Calculated properties

InGa4Sb5 (11-20) in R3m (d_slab = 8.8 Å) was studied in GGA-PBEsol, where its CBM depth below vacuum equals 4.0 eV.

Mg4ZnO5 in Immm was studied in GGA-PBEsol, where its lattice parameter a equals 2.990 angstrom, its lattice parameter b equals 4.223 angstrom and its unit-cell edge length c equals 14.93 angstrom.

The (100) surface of Zr5C2N3 in C2/m (3.6 Å film) was studied in GGA-PBEsol, where its E_surf equals 2.1 J/m².

Within GGA-PBE, CuP2 (001) in P21/c (d_slab = 10.5 Å) is found to have a work function Φ of 5.2 eV.

Within GGA-PBEsol, wurtzite CdS (10-10) in P63mc (d_slab = 14.3 Å) is found to have an ionisation energy of 5.9 eV. Measurements on CdS (P63mc) find an ionisation energy of 7.26 eV (photoemission).

Within GGA-PBEsol, gamma-LiAlO2 (001) (d_slab = 4.7 Å) is found to have an E_surf of 1.7 J/m².

Within PBE+D3(BJ), a neutral S-on-W antisite in WMoS4 in P-3m1 (48-atom cell, from the pure elements) is found to have an energy of formation of 5.7 eV.

Cs2Ni2PdSe4 in C2/m was studied in LDA (remark: doubtful: it includes the strain energy of another functional's geometry), where its E_form equals -0.7 eV atom⁻¹.

An Al-on-Sn substitution (site 2 of 2) in ZrSn2SSe5 in P3m1 (substitution level 1/8) was studied in r2SCAN+rVV10 (remark: doubtful), where its net spin magnetic moment per cell equals 0.000 μ_B and its maximum atom-resolved spin moment equals 0.000 μ_B.

Within LAK, a neutral vacancy on the Se sublattice (site 1 of 3) in WMoSSe3 in P3m1 (relative to the pure elements, supercell of 24 atoms) (remark: doubtful: it includes the strain energy of another functional's geometry) is found to have an energy of formation of 2.3 eV.

A sheet of WMoTe4 was studied in WC, where its electronic density of states near the Fermi level (within about 0.4 eV) equals 0.251 states/eV per atom.

Nb2C (10-10) in P-3m1 (d_slab = 13.5 Å) was studied in GGA-PBEsol, where its electronic density of states near the Fermi level (within about 0.2 eV) equals 0.644 states/eV per atom.

Within GGA-PBE, the (100) surface of YSc2InN4 in I-4m2 (6.9 Å film) is found to have a CBM depth below vacuum of 2.8 eV.

Within GGA-PBE, HfTiO4 (100) in C2 (d_slab = 4.9 Å) is found to have an ionisation energy of 8.1 eV.

GeSiO4 (010) in P21/c (d_slab = 8.7 Å) was studied in GGA-PBE, where its CBM depth below vacuum equals 5.6 eV.

In2GaPAs2 in P3m1 was studied in PET-OMat-S (machine-learned potential), where its compression modulus equals 53 GPa.